Calculated properties

kravtsovite (PdAg₂S) by r2SCAN => average volume per atom 17.4 Å^3/atom
Y2Zn3 (Immm) by r2SCAN => average volume per atom 21.1 Å^3/atom
As27 Ga26 Hf1 (F-43m) by r2SCAN => average volume per atom 23.0 Å^3/atom
B2 Ir3 Pr1 (P6/mmm) by r2SCAN+rVV10 => average volume per atom 13.6 Å^3/atom [experiment: volume = 13.60 Å³/atom (diffraction)]